Task: estimate the r2SCAN result for P1 W3 (I-42m, no. 121).
Answer: K$_{0}$ 309 GPa

Task: estimate the r2SCAN result for ordered AlSb$_{0.5}$P$_{0.5}$ (I-42d, no. 122).
Answer: K$_{0}$ 71 GPa

Q: What does r2SCAN give for γ-Ca$_{3}$(PO$_{4}$)$_{2}$?
A: The K$_{0}$ is 113 GPa.
In the lab, it shows a bulk modulus of 100.2 GPa (powder, 300 K, synchrotron XRD in diamond-anvil cell to 40 GPa).

Q: What does PBEsol give for In1 Re1 Zr2 (P4/mmm, no. 123)?
A: The K$_{0}$ is 138 GPa.

Task: estimate the r2SCAN result for Hf3NbC4 (R-3m).
Answer: K$_{0}$ 262 GPa

Task: estimate the r2SCAN+rVV10 result for Ca6 Mo1 O8 (Fm-3m, no. 225).
Answer: K$_{0}$ 115 GPa

Task: estimate the r2SCAN+rVV10 result for MgInAlS4 (I-4).
Answer: K$_{0}$ 40 GPa

Q: What does r2SCAN+rVV10 give for As1 K3 Se3 (P2$_{1}$3, no. 198)?
A: The K$_{0}$ is 17 GPa.

Q: What does r2SCAN give for NiCrO4 (Cmcm)?
A: The K$_{0}$ is 88 GPa.

Task: estimate the r2SCAN result for bixbyite-type Fe$_{2}$O$_{3}$.
Answer: K$_{0}$ 199 GPa
When Fe2O3 (R-3c) is measured, the bulk modulus is 206.6 GPa (adiabatic).

Q: What does r2SCAN give for Al1 W2 (P4$_{2}$/mnm, no. 136)?
A: The K$_{0}$ is 251 GPa.

Task: estimate the r2SCAN result for Cu1 In2 Li1 S4 (I-4, no. 82).
Answer: K$_{0}$ 55 GPa

Task: estimate the r2SCAN result for Mn1 Rh1 Si1 (Pnma, no. 62).
Answer: K$_{0}$ 155 GPa

Task: estimate the r2SCAN result for TaFeSi (Pnma).
Answer: K$_{0}$ 196 GPa

Q: What does r2SCAN+U give for Co1 O6 Si2 Zn1 (C2/c, no. 15)?
A: The K$_{0}$ is 103 GPa.

Q: What does r2SCAN give for Fe3 Si1 (Fm-3m, no. 225)?
A: The K$_{0}$ is 175 GPa.